DFT results

Crystal & Symmetry & Case & lab value & Method & Remark & Calculated band gap [eV] \\
\hline
DyNiSb & F-43m & - & band gap = 0.13 eV (quoted experiment) & B3LYP & 4f levels left out & 0.89 \\
Na3WO4Cl & P4/nmm & - & - & HSE06 hybrid DFT & - & 6.26 \\
pyrite-type ZnS2 & - & structure relaxed at the r²SCAN level & band gap = 2.7 eV & an optimally tuned hybrid with spin-orbit coupling & - & 2.72 \\
B20 RuGe & - & - & band gap = 0.15 eV (B20 cubic, ceramic, electrical resistivity) & HSE06+D3 & - & 0.61 \\
Ba4Ga4SnSe12 & P-421c & r2SCAN+rVV10 optimized structure & band gap = 2.16 eV (tetragonal) & G₀W₀@r²SCAN & - & 2.92 \\
CuCrO2 & R-3m & - & band gap = 3.2 eV & revPBE & - & 1.35 \\
ScCl3 & R-3 & - & - & r²SCANh & - & 5.11 \\
LiCu3TiS4 & P-43m & - & band gap = 2.23 eV (powder, diffuse reflectance) & B3LYP & - & 2.95 \\
kesterite Cu2ZnSnS4 & - & - & - & vdW-DF-cx & - & 0.13 \\
K3B6O10Cl & R3m & - & - & HSE06+D3 & - & 7.02 \\
BaMn2As2 & I4/mmm & structure relaxed at the r²SCAN level & band gap = 0.86 eV (single crystal, infrared transmission) & G₀W₀@r²SCAN & - & 0.69 \\
cubic CrN & - & - & - & PBE0 & - & 2.12 \\
Gd(NO3)(OH)2 & P21 & - & - & PBE0 & - & 6.58 \\
phenakite-type Li2MoO4 & - & - & - & HSEsol & - & 6.13 \\
Cs2CdGe3Se8 & P212121 & - & band gap = 2.49 eV (orthorhombic) & PBE0 & - & 3.33 \\
Pb2NbO2(SeO3)2Cl & P21 & - & Pb2NbO2(SeO3)2Cl (monoclinic): band gap = 3.67 eV & DFT (PBE) & - & 2.45 \\
Pb4V2O4(Se2O5)(SeO3)4 & Fdd2 & on the HSE06 structure & - & DD-r²SCANH with r²SCAN's spin-orbit coupling & - & 4.73 \\
rock-salt SrSe & Fm-3m & on the r2SCAN+rVV10 structure & band gap = 3.81 eV (NaCl type, single crystal, 2 K, indirect, X conduction band to Gamma valence band) & HSE06 hybrid DFT & - & 3.06 \\
β-Na2S2 & - & - & - & B3LYP & - & 2.64 \\
CsOH & Cmc21 & - & - & HSE06 hybrid DFT & - & 5.27 \\
spinel Si3N4 & - & - & band gap = 4.8 eV (cubic spinel, powder, soft X-ray absorption and emission spectroscopy) & DFT (PBE) & - & 3.34 \\
inverse spinel CoGa2O4 & Imma & - & CoGa2O4 (spinel, Fd-3m): optical gap = 3.55 eV (single crystal, pseudo-direct, optical absorption) & BEEF-vdW & - & 0.05 \\
chalcopyrite AgFeSe2 & I-42d & structure relaxed at the r²SCAN level & band gap = 0.23 eV (chalcopyrite) & HSE06 hybrid DFT & - & 1.70 \\
B20 FeGe & - & - & band gap = 0 eV (a metal, no gap) & PBE+D3 & - & 0.00 \\